r2SCAN run on HfMnSb2 (P-3m1, no. 164) finished: cell volume per atom = 23.4 Å^3/atom
PBE0 run on LiAl(SO4)2 (P-4, no. 81) finished: cell volume per atom = 15.3 Å^3/atom
PBE run on delafossite CuGaO2 finished: cell volume per atom = 11.4 Å^3/atom [lab value: volume 11.32 Å³/atom (diffraction)]
r2SCAN run on CmTa4C5 (R-3m, no. 166) finished: cell volume per atom = 12.0 Å^3/atom
r2SCAN run on Li2CdGe (I4/mmm, no. 139) finished: cell volume per atom = 16.5 Å^3/atom
r2SCAN+rVV10 run on Tl2HgTe2 (Ibam) finished: cell volume per atom = 35.2 Å^3/atom
r2SCANh run on SrMgCdP2 (P3m1, no. 156) finished: cell volume per atom = 23.5 Å^3/atom
r2SCAN run on NaCuO (I4/mmm, no. 139) finished: cell volume per atom = 14.9 Å^3/atom [lab value: volume 15.27 Å³/atom (diffraction)]
r2SCAN run on Zr2Al (I4/mcm) finished: cell volume per atom = 21.0 Å^3/atom
r2SCAN+rVV10 run on Gd3(OH)3S3·H2O (Cm, no. 8) finished: cell volume per atom = 13.8 Å^3/atom
r2SCAN+rVV10 run on CrSbTe (Pca21) finished: cell volume per atom = 24.3 Å^3/atom
r2SCAN+rVV10 run on ordered AuBr0.5Cl0.5 (C2/m, no. 12) finished: cell volume per atom = 25.1 Å^3/atom
r2SCAN+rVV10 run on MoO3 (P21/m), no spin finished: cell volume per atom = 13.3 Å^3/atom [lab value: MoO3 (Pnma): volume 12.69 Å³/atom (diffraction)]
r2SCAN run on BaMoAl4Ge2 (P4/mmm, no. 123) finished: cell volume per atom = 20.6 Å^3/atom
r2SCAN run on NbIBr2Cl (P-1, no. 2) finished: cell volume per atom = 32.6 Å^3/atom
r2SCAN run on CuRuO3 (Im-3, no. 204) finished: cell volume per atom = 10.0 Å^3/atom
r2SCAN+rVV10 run on CuTiBr6 (P-1) finished: cell volume per atom = 30.9 Å^3/atom
r2SCAN+U+rVV10 run on CoO(OH) (Cmc21, no. 36) finished: cell volume per atom = 7.8 Å^3/atom [lab value: CoO(OH) (P63/mmc): volume 7.77 Å³/atom (diffraction)]
r2SCAN run on Bi2CoTcO6 (P21/c, no. 14) finished: cell volume per atom = 12.4 Å^3/atom
HSE06 run on Ba2ZnP2 (Ibam, no. 72) finished: cell volume per atom = 28.6 Å^3/atom
PBE run on Na2CdO2 (Ibam, no. 72) finished: cell volume per atom = 16.3 Å^3/atom
PBE run on CeNiSi2 (Cmcm, no. 63) finished: cell volume per atom = 17.0 Å^3/atom
r2SCAN run on NaCrF3 perovskite finished: cell volume per atom = 12.7 Å^3/atom
r2SCAN run on Li5Tm3Mg2N6 (P-3m1, no. 164) finished: cell volume per atom = 10.8 Å^3/atom
r2SCAN run on Co21Ir2B6 (Fm-3m, no. 225) finished: cell volume per atom = 9.8 Å^3/atom
r2SCAN run on ordered Ba0.5Sr1.5NbMoO6 (P4/n, no. 85) finished: cell volume per atom = 13.2 Å^3/atom
r2SCAN run on ScNiRh2B (Pmma, no. 51) finished: cell volume per atom = 13.0 Å^3/atom
optB86b-vdW run on BaTe2Cl (Cmcm, no. 63) finished: cell volume per atom = 32.2 Å^3/atom
r2SCAN+rVV10 run on CsRb4AgBi2 (R-3m) finished: cell volume per atom = 43.0 Å^3/atom
HSE06 run on Cs3Ho2F9 (P63/mmc, no. 194) finished: cell volume per atom = 24.4 Å^3/atom
r2SCAN+rVV10 run on Be3N2 (P-4m2) finished: cell volume per atom = 6.8 Å^3/atom [lab value: Be3N2 (Ia-3): volume 6.75 Å³/atom (diffraction)]
r2SCAN+U run on KMo2F6 (I-4m2, no. 119) finished: cell volume per atom = 18.2 Å^3/atom